rhombohedral In3Ga2As4Sb (R3m, rhombohedral), +2% equibiaxial strain in (0001) | DFT-PBEsol | average volume per atom 28 Å^3/atom
orthorhombic HfAu4Zn (Cmmm, orthorhombic) | rMS-RPBEl | average volume per atom 17 Å^3/atom
purple gold (AuAl2), -1.5% equibiaxial strain in (111) | HSEsol+SOC | average volume per atom 17 Å^3/atom; vs measured: unstrained AuAl2 (Fm-3m): volume 18.00 Å³/atom (diffraction)
orthorhombic Sc2Ti2SiGe (Imma, orthorhombic) | r²SCAN+SOC | average volume per atom 18 Å^3/atom
rhombohedral ordered Mg0.5Zn0.5O (R3m, rhombohedral), -0.5% equibiaxial strain in (0001) | DFT-r2SCAN | average volume per atom 12 Å^3/atom
Bi2O2Se (I4/mmm) | r²SCAN+D3(BJ) | average volume per atom 18 Å^3/atom; vs measured: volume 18.49 Å³/atom (diffraction)
tetragonal AgBiF4 (P4/mmm, tetragonal) | PBEsol+D4 | average volume per atom 15 Å^3/atom
GaIn3As4 (P2/m) | DFT-PBEsol | average volume per atom 22 Å^3/atom